crystal & symmetry & system & experiment & theory & remark & result \\
\hline
ordered In$_{0.5}$Al$_{0.5}$N & P$\bar{4}$m2 & at the lattice parameters of GaAlN$_2$ & - & DFT (PBEsol) & - & elastic constant C$_{13}$ 287.6 GPa; elastic constant C$_{33}$ 328.1 GPa; elastic constant C$_{44}$ 82.52 GPa; Voigt-Reuss-Hill Poisson ratio ν$_{VRH}$ 0.408; longitudinal sound speed in the polycrystalline material 7.734 km s⁻¹; polycrystalline transverse sound velocity 3.046 km s⁻¹ \\
TiO$_2$ (titanium dioxide) & - & 2D sheet & - & TPSS & - & IP 8.37 eV \\
hcp cadmium & P6$_3$/mmc & +2% biaxial (0001) strain at constant perpendicular cell length & - & DFT (PBE) & doubtful & avg. Fermi velocity v$_F$ 11.53 10⁵ m/s; energy relative to the unstrained structure 5.640 meV per atom \\
cubic perovskite ScLaO3 & Pm-3m & - & ScLaO3 (Pnma): volume = 13.31 Å³/atom (diffraction) & revPBE & - & atomic volume 13.8 Å³ per atom \\
PtReSe$_4$ & P2/m & - & - & rev-vdW-DF2 & - & DOS within ~0.2 eV of E$_F$ 0.598 states/eV per atom \\
NbWCN & P3m1 & - & - & DFT (PBE) & - & a 2.937 Å; c lattice constant 5.754 Å; density 11.70 g/cc; average nearest-neighbor distance ⟨d$_{NN}$⟩ 2.200 Å \\
HfSSe & P3m1 & uniaxial strain ε = -1% along [11$\bar{2}$0] & - & DFT-LDA & - & theoretical direct gap E$_g$,dir 1.314 eV \\
15R-ZnS & R3m & - & a = 3.82, c = 46.8 Å (15R, hexagonal axes); ZnS (wurtzite, P63mc): density = 4.1 g/cm³ (synthetic) & DFT (PBEsol) & - & density 4.217 g/cc; average nearest-neighbor distance ⟨d$_{NN}$⟩ 2.318 Å; a 3.783 Å; c lattice constant 46.43 Å; min. NN distance for Zn 2.317 Å \\